Calculated properties

[PET-OMat-S (machine-learned potential)] ordered Ge₀.₂Si₀.₈C [I4̄m2]: G_Hill = 172.9 GPa, Young's modulus (Voigt–Reuss–Hill average) = 402.0 GPa, C11 = 461.2 GPa, C12 = 18.73 GPa, C13 = 116.6 GPa, C33 = 360.2 GPa
[PBE] CsBiO₂ [R3̄m]: mean atomic volume = 20.6 Å3/atom
[MACE-MPA-0 (machine-learned potential)] Pb₂FeSe₂Te [P3m1]: mean atomic volume = 26.6 Å3/atom
[r2SCAN] TaS₂ (tantalum disulfide), sheet, biaxially strained in plane by +2.4% (remark: without LO-TO splitting): highest phonon wavenumber at q = 0 (without LO–TO splitting) = 391 cm⁻¹
[GW (G0W0 from PBEsol)] alpha-beryllium oxide: theoretical minimum direct band gap = 10.14 eV [lab value: band gap = 10.59 eV (ground-state structure, not zinc-blende)]
[PBEsol] SbBiO₄ [Cmcm] (remark: without LO-TO splitting): highest phonon wavenumber at q = 0 (without LO–TO splitting) = 849 cm⁻¹ [lab value: SbBiO4 (C2/c): highest zone-centre phonon = 783 cm⁻¹ (powder, Raman)]
[r2SCAN+SOC] LaRu3Si2 [P6/mmm], +3% uniaxial strain along [0001] (remark: doubtful: it relaxed to a cell whose proportions differ from the given one's by over 8%): mean atomic volume = 16.8 Å3/atom [lab value: unstrained LaRu3Si2 (P63/m): volume = 16.55 Å³/atom (diffraction)]
[LDA] Tl₃BiF₆ [Fm3̄m], at 2 gigapascals: theoretical Eg = 1.37 eV
[RPBE] β-NaFeO2-type magnesium silicon nitride, (010) in-plane biaxial strain of +2%, no out-of-plane cell relaxation: me* = 0.34 m0
[PBE] wurtzite AlSb [P63mc]: me* = 0.15 m0 [lab value: AlSb (F-43m): electron mass = 0.39 m_e (300 K)]
[r2SCAN+SOC] Ge₃C [P3m1] (remark: doubtful: it includes the strain energy of another functional's geometry): enthalpy of formation = 0.58 eV per atom
[HSE06@PBE] ZrWO₅ [Pmm2]: theoretical Eg = 2.90 eV
[PBE+U] K₂Co₃Ge₅O₁₄ [P1̄]: length of lattice vector a = 6.151 Å, unit cell dimension b = 7.169 Å, unit cell dimension c = 7.945 Å
[r2SCAN] Pb2HfTiO6 [Fm-3m], +1.2% uniaxial strain along [110] (remark: doubtful): hole effective mass (harmonic mean over directions) = 0.476 m0
[PET-OMat-S (machine-learned potential)] ω-titanium: energy relative to bcc = -106.0 meV atom⁻¹
[HSE06@PBE] Pb₂ZrSnO₆ [P4/mmm]: theoretical Eg = 3.53 eV
[PET-OMat-S (machine-learned potential)] HfSn₃O₈ [C2/m]: mean atomic volume = 12.7 Å3/atom
[PBE+SOC] Ge5C3 [P3m1]: theoretical Eg = 0.00 eV
[PBEsol] CoAgGe₂ [Pmn2₁], at 4.5 gigapascals: electronic density of states near the Fermi level (within about 0.2 eV) = 0.379 states/eV per atom
[HSE06@PBE] LiCH₃O₃ [Pna2₁], (001) plane strained biaxially by -0.5%: theoretical Eg = 7.23 eV
[PBEsol] Hf₃Si₃N₈ [C2]: average of the 4 shortest interatomic distances from the Hf site = 2.076 Å
[MS2] Ta3Nb5 [Pmmm], on the lattice of Ta3Mo5: electronic density of states near the Fermi level (within about 0.2 eV) = 1.287 states/eV per atom
[TPSS] ordered Ta₀.₅Nb₀.₅Al₃ [P4/mmm], (001) plane strained biaxially by +0.5%: theoretical Eg = 0.00 eV
[PBE] Ge₃N₂P₂ [Pm], (001) plane strained biaxially by -2% (remark: doubtful): E_strain = 8.101 meV atom⁻¹
[MS2] CsCl-type AlRu: mean atomic volume = 13.3 Å3/atom [lab value: volume = 13.39 Å³/atom (diffraction)]
[PBE] CdHgSTe [P3m1], (0001) plane strained biaxially by +1.6% (remark: without LO-TO splitting): highest phonon wavenumber at q = 0 (without LO–TO splitting) = 239 cm⁻¹
[HSEsol] ZrTiO4 [Pmmn]: theoretical minimum direct band gap = 3.720 eV [lab value: ZrTiO4 (alloy, Pbcn): band gap = 3.65 eV (diffuse reflectance at room temperature)]
[PBEsol] MnZrO3 [R-3], on the lattice of MnTiO3 (remark: doubtful): hole effective mass (harmonic mean over directions) = 2.291 m0
[LDA] La₂Co₃ [Cmce]: net spin moment = 0.41 μB/atom
[PBEsol+U] ordered Ge₀.₅Si₀.₅O₂ [I4₁md]: hole effective mass (harmonic mean over directions) = 1.284 m0
[PBE] TaWSe₄ [P6̄m2], lattice fixed to that of TaWS₄: theoretical Eg = 0.00 eV
[PBE] ordered Ge₀.₇₅Si₀.₂₅O₂ [C2/m], +2% [001] uniaxial strain: me* = 0.26 m0